compound, symmetry, case, functional, result, experimental value
rhombohedral La₂LuAlO₆ (lanthanum lutetium aluminum oxide), R3̄, "(0001) biaxial strain, ε = -1.5%", PET-OMat-S (machine-learned potential), "energy relative to the unstrained cell 5.761 meV/atom; mean in-plane stress, positive in tension -4.728 GPa", -
K2NaAlF6, Fm-3m, +0.75% biaxial strain in the (111) plane, GGA-PBE, lattice constant a 8.286 Å; density 2.828 g/cm³; mean distance to the nearest neighbour 2.102 Å; shortest distance from F to its first shell of neighbours 1.841 Å; longest distance from F to its first shell of neighbours 1.841 Å; strain normal to the (111) plane -0.522 %, "unstrained K2NaAlF6 (Fm-3m): a = 8.118 Å (295 K, powder X-ray diffraction); unstrained K2NaAlF6 (elpasolite, Fm-3m): density = 2.99 g/cm³ (given as specific gravity)"